DFT results

GGA-PBEsol predicts that YAgSi (Pnma) has a V/N of 19 Å3/atom. r²SCAN gives Ac2 Ce1 O5 (R3̄m) a V/N of 16 Å3/atom. r2SCAN+rVV10 gives double perovskite Ba₂CdTeO₆ a V/N of 14 Å3/atom. GGA-PBE gives Ba2CuO2I (C2/m) a V/N of 27 Å3/atom. In experiments on Ba2CuO2I (P21/m), the volume is 28.10 Å³/atom (diffraction). r²SCAN predicts that BaNiGe2 (Cmcm) has a V/N of 22 Å3/atom. r2SCAN+rVV10 gives F2 Hg3 Se2 (I2₁3) a V/N of 20 Å3/atom. r²SCAN gives Al1 O6 Sc1 Te1 (P312) a V/N of 11 Å3/atom. r2SCAN+rVV10 gives Hg1 Lu2 S4 (Pnma) a V/N of 24 Å3/atom. GGA-PBE predicts that Cs1 P2 Tc2 (I4/mmm) has a V/N of 23 Å3/atom. r2SCAN+rVV10 predicts that N3 Ni1 Sc1 Th1 (Imm2) has a V/N of 12 Å3/atom. r²SCAN gives Al1 Re1 Si1 (P4/nmm) a V/N of 13 Å3/atom. r2SCAN+rVV10 gives Ir1 La2 Si1 (I4/mmm) (spin polarization neglected) a V/N of 24 Å3/atom. r²SCAN gives Ba1 Cu8 Sc1 (R3̄m) (spin polarization neglected) a V/N of 17 Å3/atom. HSE predicts that B3 beryllium telluride has a V/N of 22 Å3/atom. GGA-PBEsol predicts that Ir2 Rh1 Se4 Te2 (C2/m) has a V/N of 20 Å3/atom. r²SCAN gives Mo1 P1 Tc1 (Pnma) a V/N of 14 Å3/atom. r2SCAN+rVV10 gives HfSnS3 (Pnma) a V/N of 24 Å3/atom. In experiments on HfSnS3 (Pnma), the volume is 23.42 Å³/atom (diffraction). r2SCAN+rVV10 predicts that Y2BiO2 (I4/mmm) has a V/N of 20 Å3/atom. r2SCAN+rVV10 gives Cs2 Hg1 O2 (I4/mmm) a V/N of 27 Å3/atom. In the lab, Cs2 Hg1 O2 (I4/mmm) shows a volume of 27.46 Å³/atom (diffraction). r²SCAN predicts that K2 Si1 Te3 (C2/m) has a V/N of 39 Å3/atom. PBE0 gives magnesium metavanadate (C2/m) a V/N of 13 Å3/atom. Experiment gives it a volume of 11.28 Å³/atom (diffraction). r²SCAN predicts that Al1 K1 Na2 O8 V2 (P3̄m1) has a V/N of 13 Å3/atom. r2SCAN+D4 predicts that Mo3 N2 S6 (Amm2) has a V/N of 23 Å3/atom. r²SCAN gives PbTiO4 (P2/c) a V/N of 12 Å3/atom. r²SCAN predicts that sodium aluminum molybdate (C2/c) has a V/N of 14 Å3/atom. Experiment gives it a volume of 14.07 Å³/atom (diffraction). r2SCAN+rVV10 predicts that La2ThTe3 (Immm) has a V/N of 33 Å3/atom. r2SCAN+rVV10 predicts that Ca26 Mg1 O27 (Fm3̄m) has a V/N of 14 Å3/atom. GGA-PBE predicts that La1 Th2 (P6/mmm) has a V/N of 35 Å3/atom. r²SCAN predicts that ZrGa2 (Cmcm) has a V/N of 18 Å3/atom. Experiment gives ZrGa2 (Cmmm) a volume of 17.69 Å³/atom (diffraction). r2SCAN+rVV10 gives Rb2S (Pnma) a V/N of 34 Å3/atom. When Rb2S (Fm-3m) is measured, the volume is 37.31 Å³/atom (diffraction). r²SCAN gives ScMg3 (P4/nmm) a V/N of 23 Å3/atom. r2SCAN+rVV10 predicts that KCu5Te3 (P3m1) has a V/N of 22 Å3/atom.